Computed values

Ca2AuAs [Fm-3m] by r2SCAN+D3(BJ) -> mean atomic volume 23 Å³/atom
Cd2ZrN2 [P-3m1] by r2SCAN+SOC -> mean atomic volume 15 Å³/atom
SnSi5 [I-4m2] by GFN1-xTB (tight binding) -> mean atomic volume 23 Å³/atom
Fe2CuAl3 [P4/mmm] by DFT-PBEsol -> mean atomic volume 12 Å³/atom
NaBrF2 [P63/mmc], under 16 GPa by hybrid DFT (HSE06) -> mean atomic volume 14 Å³/atom
Ra2Zn4AsP3 [Amm2] by r2SCAN+rVV10 -> mean atomic volume 22 Å³/atom
Sc2Te [I4/mmm], (001) in-plane biaxial strain of +1.5% by PET-OMat-S (machine-learned potential) -> mean atomic volume 23 Å³/atom
In3PSb2 [Imm2] by PET-OMat-S (machine-learned potential) -> mean atomic volume 33 Å³/atom
tetragonal PbTiO3 [P4mm], uniaxial [100] strain of -2.4% by DFT (r2SCAN) -> mean atomic volume 13 Å³/atom [experiment: unstrained PbTiO3 (P4mm): volume = 12.66 Å³/atom (90 K, diffraction)]
Sr4SnPbO8 [C2/m] by DFT (r2SCAN) -> mean atomic volume 16 Å³/atom
MoAlB MAB phase [Cmcm] by DFT (LDA) -> mean atomic volume 11 Å³/atom [experiment: volume = 11.61 Å³/atom (diffraction)]
Pb2Sn2HgSe5 [Cm] by rev-vdW-DF2 -> mean atomic volume 29 Å³/atom
CsAgPbF6 [P312] by PBEsol+D3 -> mean atomic volume 22 Å³/atom
Nb8AsP7 [Cmm2] by N12 -> mean atomic volume 15 Å³/atom
CaGa2SiN4 [I-42m] by r2SCAN-L -> mean atomic volume 12 Å³/atom
Rb2NaLiZn2O4 [Cm] by DFT-PBEsol -> mean atomic volume 15 Å³/atom
Mg2Y6Ga3Si [I4mm], -2.4% biaxial strain in the (001) plane by DFT-PBEsol -> mean atomic volume 23 Å³/atom
2H-WSe2 [P63/mmc], under 1.5 GPa by GFN1-xTB (tight binding) -> mean atomic volume 18 Å³/atom [experiment: WSe2 (P63/mmc) at ambient pressure: volume = 20.26 Å³/atom (diffraction)]
MnCoPtNi [Pmmm], (001) in-plane biaxial strain of -0.75% by DFT (r2SCAN) -> mean atomic volume 13 Å³/atom
Cd2ZnS2Te [I-4m2] by r2SCAN+rVV10 -> mean atomic volume 26 Å³/atom
Ag3VTe4 [P-43m] by DFT (LDA) -> mean atomic volume 29 Å³/atom
YSbO4 [Cmmm] by DFT (r2SCAN) -> mean atomic volume 13 Å³/atom
CaLa2Te3 [P-3m1] by DFT-PBEsol -> mean atomic volume 32 Å³/atom
CGeSi6 [R3m] by AM05 -> mean atomic volume 18 Å³/atom
Ca4Se2BrCl3 [Cm] by DFT (r2SCAN) -> mean atomic volume 29 Å³/atom
PbSiO3 [Pm-3m] by rMS-RPBEl -> mean atomic volume 10 Å³/atom [experiment: PbSiO3 (P2/c): volume = 14.93 Å³/atom (diffraction)]
Y6Zn4InGa [C2/m] by DFT (r2SCAN) -> mean atomic volume 23 Å³/atom
Cs5CuO2Te [P4/mmm] by r2SCAN+D3(BJ)-ATM -> mean atomic volume 37 Å³/atom
Mg3GeC2N6 [C2/m] by DFT-PBEsol -> mean atomic volume 12 Å³/atom
Y3PdZn2 [P-3m1] by DFT (LDA) -> mean atomic volume 21 Å³/atom
BeZn3SeTeS2 [Pmm2] by vdW-DF3-opt2 -> mean atomic volume 21 Å³/atom
LiRhIn2 [Fm-3m] by PET-OMAD-S (machine-learned potential) -> mean atomic volume 17 Å³/atom